First-principles data

With r2SCAN meta-GGA, we obtain for RbCu2PaS4 (#63) (remark: another defect is cheaper) a minimum site-exchange energy of two unlike atoms of 2.84 eV.
With r2SCAN meta-GGA, we obtain for ScAlB2O6 (#15) an elastic shear modulus of 159 GPa and a Young's modulus E of 389 GPa.
Calculations on Ba5Hf12N18 (P-31m) with DFT-LDA yield a magnetic moment of 0.00 μB/atom.
Calculations on the (111) facet of BeAl2SiO6 (#53) with r2SCAN meta-GGA yield a surface energy of 1.72 J/m².
Calculations on Cu3Se8 (#148) with r2SCAN meta-GGA yield a magnetic moment of 0.00 μB/atom.
Calculations on LiLa3CdO6 (#167) with r2SCAN0 yield a magnetic moment of 0.00 μB/atom.
Calculations on SrCu2O2 (#141) with r2SCAN meta-GGA yield an OER overpotential of 0.68 V, a ΔG(OH* → O*) of 1.91 eV, a ΔG(*OH) of 0.14 eV and an absolute deviation of ΔG_O − ΔG_OH from 1.6 eV of 0.31 eV.
With r2SCAN meta-GGA, we obtain for the (0001) facet of Hf9Ta7N24 (#146) a surface energy of 1.42 J/m².
Calculations on MoO3 (C2/c) with r2SCAN meta-GGA yield a magnetic moment of 0.00 μB/atom.
Calculations on MgTiS2 (#194) with r2SCAN meta-GGA yield an atomic volume of 16.3 A^3/atom.
Calculations on PbZnIn4V6O24 (C2/m) with r2SCAN+U yield a B0 of 84 GPa.
With r2SCAN meta-GGA, we obtain for Hf9Al4C6 (#12) a formation enthalpy of -0.88 eV atom⁻¹.
Calculations on La3SnC (#62) with r2SCAN meta-GGA yield an elastic shear modulus of 20 GPa and a Young's modulus E of 53 GPa.
With r2SCAN+rVV10, we obtain for Ba8MgMn2Pd8Zn (#10) a largest local moment of 4.12 μB, a saturation magnetization of 0.00 T, an absolute spin polarisation at the Fermi level of 0.00 % and an energetic preference for ferromagnetism over the lowest-lying alternative ordering of -41 meV per magnetic atom.
Experiment gives MgO (Fm-3m) a band gap of 7.8 eV. Calculations on MgO (magnesium oxide) (#225) with r2SCAN meta-GGA yield a calculated VBM–CBM gap of 5.69 eV.
Calculations on Ta20Si13 (#15) with r2SCAN, with faces that a learned potential relaxed and DFT didn't yield a 5 nm particle formation energy from slabs optimized with a machine learning potential rather than DFT of -0.300 eV atom⁻¹.
Calculations on Ta2Si3N6 (R-3m) with HSE06 hybrid DFT yield a calculated minimum direct band gap of 2.54 eV and a calculated band gap with SOC of 1.85 eV.
With HSE06 hybrid DFT, we obtain for Fe2TaGa (#225) a calculated minimum direct band gap of 1.79 eV.
With r2SCAN+U, we obtain for LiFeVO4 (#74) an atomic volume of 10.0 A^3/atom.
Calculations on CoSbS3 (#148) with r2SCAN meta-GGA yield an elastic shear modulus of 18 GPa and a Young's modulus E of 45 GPa.
With r2SCAN meta-GGA, we obtain for BaMg3Ga2Ge2O10ClF (P21) an atomic volume of 13.4 A^3/atom.
Calculations on Ni16VSi7O32 (#215) with r2SCAN+U yield a signed distance to the hull of all other phases (positive above) of 3 meV per atom.
Calculations on Sr2CuH5 (#40) with r2SCAN+rVV10 yield a formation enthalpy of -0.54 eV atom⁻¹.
With r2SCAN meta-GGA, we obtain for V_N (q = 0) in Zr4NbN5 (#139) a change in net magnetic moment per vacancy of 0.00 μB.